Computed values

Formula & Symmetry & Theory & Result & experiment \\
\hline
Br₈Fe₂K & C2/m & r2SCAN+U+rVV10 shifted to the HSE06 gap & calculated absorption threshold measured from the band-gap energy 0.09 eV; direct absorption onset at α = 10 μm⁻¹ 1.75 eV; η_max of an ideal 0.5 μm thick solar cell (direct transitions only) 30.1 % & - \\
PbO (lead(II) oxide) & Cmce & r2SCAN+rVV10 shifted to the HSE06 gap & n_a(589 nm) 2.88; index of refraction for b-polarized light (589 nm) 2.79; refractive index along the c axis at 589 nm 2.63 & PbO (litharge, P4/nmm): refractive index = 2.665 (at 671 nm, in the basal plane, lithium line); PbO (tetragonal (litharge)): refractive index = 2.535 (single crystal, at 670.8 nm, along c, 298 K) \\
Al₂Pt₃Sc₃ & P6₃/mcm & r2SCAN & reflectivity at 450 nm 45 %; reflectivity at 550 nm 49 %; reflectivity at 633 nm 53 %; reflectivity at 650 nm 54 % & - \\
ordered Rb₀.₅K₀.₅LiS & P4mm & r2SCAN & VB1–VB2 splitting 0.00 eV & - \\
Ba₂O₆PoPu & C2/m & r2SCAN & CBM effective mass 3.10 m0 & - \\
KBCl₄ (potassium tetrachloroborate) & P2₁/m & HSE06 & calculated bandgap energy 7.3 eV & - \\
KClO2 & Cmcm & r2SCAN & absolute value of the nuclear quadrupole coupling constant of chlorine 99.4 MHz; highest-frequency Cl NQR line 51.6 MHz; principal EFG component V_zz at the O site 24.5 ×10²¹ V/m²; asymmetry parameter η of the O EFG tensor 0.39; absolute value of the nuclear quadrupole coupling constant of oxygen 15.2 MHz; highest-frequency O NQR line 4.43 MHz & - \\
Ti3Pd12Ag & P4/mmm & r2SCAN & bulk resistivity times mean free path along the axis where the product is largest 30.2 ×10⁻¹⁶ Ω m² & - \\
Cu₄S₁₆Sn₇ & R3m & HSE06 & calculated smallest valence-to-conduction band separation at the same k-point 0.82 eV; calculated E_gap with SO coupling 0.73 eV; calculated min. direct gap (incl. SOC) 0.82 eV & Cu4S16Sn7 (rhombohedral, R-3m): band gap = 0.63 eV (powder, 300 K, UV-Vis diffuse reflectance); Cu4S16Sn7 (trigonal, R-3m): band gap = 0.8 eV \\
Cs3AuH4 & Imm2 & HSE06 & calculated smallest valence-to-conduction band separation at the same k-point 2.74 eV; calculated E_gap with SO coupling 2.49 eV; calculated min. direct gap (incl. SOC) 2.71 eV & - \\
Pd₈SnTe₂ & C2/m & r2SCAN & principal EFG component V_zz at the Sn site -6.02 ×10²¹ V/m²; asymmetry parameter η of the Sn EFG tensor 0.45; principal EFG component V_zz at the Te site -6.57 ×10²¹ V/m²; asymmetry parameter η of the Te EFG tensor 0.54 & - \\
Bi₂Pd₄Sr₃ & C2/m & r2SCAN+rVV10 & formation energy from the elements -0.7 eV per atom & - \\